Ni2AgCu5 [Pmm2], -2% uniaxial strain along [100]
functional: DFT (r2SCAN)
first-shell Ag bond distance (max.): 2.775 angstrom
mean ε_trans: 0.732 %

C4H5N3O2 [P1]
functional: rMS-RPBEl
calculated minimum vertical band gap: 2.559 eV

Rh4Ir [R-3m]
functional: PET-OMat-S (machine-learned potential)
remark: without LO-TO splitting
highest phonon wavenumber at q = 0 (without LO–TO splitting): 227 1/cm

BeHg3STe3 [Pmm2]
functional: SOGGA
optical reflectivity at a wavelength of 589 nm: 38.60 %
refractive index at 589 nm: 3.478
k at 589 nm: 1.615
refractive index at 193 nm: 1.311
k at 193 nm: 2.143

CeCu2Al3 [P6/mmm]
functional: LDA+SOC
total magnetic moment per atom: 0.06 μ_B/atom

SrAg4Zn [P-6m2], +2% isotropic strain within the (0001) plane
functional: HISS
calculated band-gap energy: 0.00 eV

AuIn5S4Se4 [P-42m]
functional: SevenNet-0 (machine-learned potential)
enthalpy of formation: -0.49 eV/atom

LaFeSi [P4/nmm]
functional: DFT (LDA)
remark: doubtful: it includes the strain energy of another functional's geometry
enthalpy of formation: -0.56 eV/atom

CsRbSn2O3 [R-3m]
functional: DFT (PBEsol)
c13: 4.27 GPa
c33: 33.51 GPa
c44: 13.38 GPa
Poisson's ratio (Hill): 0.185
longitudinal wave velocity of the polycrystalline aggregate: 3.239 km s⁻¹
transverse sound velocity vt of the polycrystalline aggregate: 2.014 km s⁻¹

Ba3ZnAs2O [P4/mmm]
functional: GLLB-SC
reciprocal of the direction-averaged inverse hole effective mass: 0.385 m_0

Li2InMnSe4 [P2/m]
functional: DFT (PBEsol)
near-Fermi-level density of states (DOS, window half-width ≈ 0.2 eV): 0.243 states/eV per atom
electron spin polarization in an energy window around EF: 76.39 %
largest single-site spin moment (m_max): 3.622 Bohr magnetons

TaAsSe [Immm]
functional: hybrid DFT (HSE06)
V/N: 18.6 Å³ per atom

C4H6N2O4 [P-1], 2 GPa
functional: HSE06+D3(BJ)
calculated minimum vertical band gap: 4.720 eV
reciprocal of the direction-averaged inverse hole effective mass: 3.990 m_0

Sc4IrNi2Zn [R-3m]
functional: DFT (r2SCAN)
calculated band-gap energy: 0.00 eV

C4H12Br6O4Ta2 [P-1]
functional: rVV10
lowest ω_opt(Γ) (< 0 if imaginary): 27.87 1/cm

Cs3SO4H [P-43m]
functional: DFT (r2SCAN)
c44: 10.44 GPa
Poisson's ratio (Hill): 0.279
longitudinal wave velocity of the polycrystalline aggregate: 3.085 km s⁻¹
transverse sound velocity vt of the polycrystalline aggregate: 1.707 km s⁻¹
θD from the mean sound velocity: 197.0 K

tetragonal tungsten(VI) oxide [P4/ncc], uniaxial strain ε = +0.75% along [001]
functional: PET-OMAD-S (machine-learned potential)
V/N: 13.7 Å³ per atom
observed: unstrained WO3 (P4/ncc): volume 13.74 Å³/atom (diffraction)

B6As5Sb [Cm]
functional: DFT (PBEsol)
reciprocal of the direction-averaged inverse hole effective mass: 0.238 m_0

NbCo2 [P6_3/mmc], -4.5% isotropic strain within the (10-10) plane
functional: DFT (PBEsol)
unit-cell edge length c: 7.307 angstrom
calculated density: 10.02 g/cm³
nearest-neighbor distance averaged over all atoms: 2.377 angstrom
minimum distance from Nb to its nearest neighbors: 2.617 angstrom
first-shell Nb bond distance (max.): 2.932 angstrom
εzz (z normal to the (10-10) plane): 4.167 %

KGaPbS4 [I-4]
functional: hybrid DFT (HSE06)
enthalpy of formation: -0.64 eV/atom

wurtzite GaP [P63mc], at 2 GPa
functional: DFT (PBEsol)
remark: doubtful
CBM effective mass: 0.18 m_0
observed: GaP (F-43m): electron mass 0.25 m_e (n-type, cyclotron mass, B along [100], pulsed-field cyclotron resonance)

Mg2Cd2S2TeSe [Pm]
functional: hybrid DFT (HSE06)
enthalpy of formation: -1.03 eV/atom

NaLiCuF6 [P-31c]
functional: BLYP
remark: doubtful: the average over energy may be far from the value at the Fermi level itself, and can even change the other way
near-Fermi-level density of states (DOS, window half-width ≈ 0.4 eV): 0.346 states/eV per atom

NaBe4As3 [P4/mmm]
functional: DFT (PBEsol)
remark: doubtful: the cell is unstable against strain in DFT
c11: 151.5 GPa
c12: 3.60 GPa
c13: 18.36 GPa
c33: 77.83 GPa
c44: -4.92 GPa

V2W2Mo3 [C2/m]
functional: DFT (PBEsol)
near-Fermi-level density of states (DOS, window half-width ≈ 0.2 eV): 0.502 states/eV per atom

chalcopyrite magnesium silicon phosphide [I-42d], uniaxial strain ε = -3% along [110]
functional: LAK
CBM effective mass: 0.36 m_0

TlFeCl6 [R-3], uud state
functional: hybrid DFT (HSE06)
calculated band-gap energy: 2.13 eV

Y3As2 [R-3m]
functional: r²SCAN+rVV10
enthalpy of formation: -1.38 eV/atom

ordered Zn0.5Hg0.5S0.5Se0.5 [P3m1], -4.5% isotropic strain within the (10-10) plane
functional: hybrid DFT (HSE06)
calculated minimum vertical band gap: 1.188 eV
reciprocal of the direction-averaged inverse hole effective mass: 0.285 m_0
strain energy: 31.63 meV atom⁻¹
average in-plane stress (tensile positive): -4.504 GPa

BeAs2 [C2/c], +1.6% isotropic strain within the (001) plane
functional: MACE-MPA-0 (machine-learned potential)
strain energy: 3.446 meV atom⁻¹
average in-plane stress (tensile positive): 1.738 GPa

HfTe [P6_3/mmc]
functional: DFT (r2SCAN)
remark: doubtful
avg. Fermi velocity vF: 3.822 10⁵ m/s

GeTiO3 [I4/m]
functional: TPSS
calculated minimum vertical band gap: 1.688 eV